Simulation summary

K$_2$AuAs (Cmcm) (-1% biaxial strain parallel to (001)) was studied in HSE06@PBE, where its calculated min. direct gap equals 1.555 eV.
TiWAs$_2$ (Imm2) (+1% biaxial strain parallel to (010)) was studied in optB88-vdW, where its lowest zone-centre optic mode frequency (negative when imaginary) equals 130.0 1/cm.
Within DFT (PBE), NaBaTiBiO6 (F-43m) (+1% [001] uniaxial strain) is found to have a ρ of 6.187 g/cm3, a mean nearest-neighbor separation of 2.176 angstrom, a shortest center-to-vertex distance in the O coordination polyhedron of 1.973 angstrom, a longest O bond length in the first coordination shell of 2.127 angstrom and an average strain perpendicular to the loading direction of -0.213 %.
Within DFT-LDA, ordered Sn$_{0.75}$Ge$_{0.25}$O (Cm) is found to have a m$_h$* (harmonic average over directions) of 0.869 m0.
defect chalcopyrite zinc gallium telluride was studied in DFT (PBE), where its calculated min. direct gap equals 1.038 eV. In experiments on ZnGa2Te4 (I-4), the band gap is 1.35 eV (defect chalcopyrite, 298 K).
Within DFT (PBEsol), HfZrS2Se2 (C2) is found to have a volume of 30.1 A^3/atom.
Within DFT (PBE), PdTe2 (Pa-3) (at 4 GPa) is found to have a volume of 23.8 A^3/atom. In experiments on PdTe2 (P-3m1) at ambient pressure, the volume is 23.90 Å³/atom (113 K, diffraction).
ordered Ca$_{0.5}$Sr$_{0.5}$SnO$_3$ (P4/mmm) was studied in DFT (PBE), where its ΔE$_f$ equals -2.12 eV per atom.
ordered WS$_{1.5}$Se$_{0.5}$ (P2$_1$/m) was studied in PET-OMat-S+D3(BJ) (machine-learned potential), where its volume equals 18.3 A^3/atom.
Within r2SCAN meta-GGA, VCoSi (F$\bar{4}$3m) ((001)-plane biaxial strain: -3%, cell clamped out of plane) is found to have an electron effective mass m* of 0.29 m0.
Pb$_2$CdSn$_3$Te$_6$ (P4/mmm) was studied in optB86b-vdW (remark: doubtful), where its C$_{44}$ equals 13.18 GPa, its VRH Poisson's ratio equals 0.266, its polycrystalline longitudinal sound velocity equals 3.305 km s⁻¹, its S-wave velocity of the polycrystalline material equals 1.866 km s⁻¹ and its Debye temperature from elastic constants equals 194.2 K.
lithium bismuthate (LiBiO$_3$) (R$\bar{3}$) was studied in SevenNet-0+D3(BJ) (machine-learned potential) (remark: without LO-TO splitting), where its ω$_{max}$(Γ) equals 538 1/cm.
cassiterite (tin dioxide) (strained +3.6% in shear between [100] and [001]) was studied in GW (G₀W₀@PBE), where its calculated electronic band gap equals 2.36 eV. Experiment gives unstrained SnO2 (P42/mnm) a band gap of 3.6 eV (300 K, optical).
cadmium oxide (CdO) (R$\bar{3}$m) (at the lattice parameters of MnO) was studied in CHGNet 0.3.0 (machine-learned potential) (remark: doubtful), where its largest normal-mode wavenumber at the simulation cell's Brillouin-zone center equals 598.9 1/cm.
Within r2SCAN+rVV10, Mg$_2$CuGeO$_4$ (Cm) (uniaxial [001] strain of -0.75%) is found to have a density of states within about 0.2 eV of the Fermi energy of 0.307 states/eV per atom.
Within rigid-ion Morse (force field), GeSi3O8 (C2/m) (+2.4% biaxial strain in the (001) plane) is found to have a strain energy per atom of 17.58 meV atom⁻¹ and a mean in-plane stress σ$_∥$ (positive = tensile) of 13.22 GPa.